How well do first-principles methods describe Na3Sc2(BO3)3 (R-3c)?

Volume
- calculated, r2SCAN: 12.51 Å³/atom
- expt.: 12.53 Å³/atom (293 K, diffraction)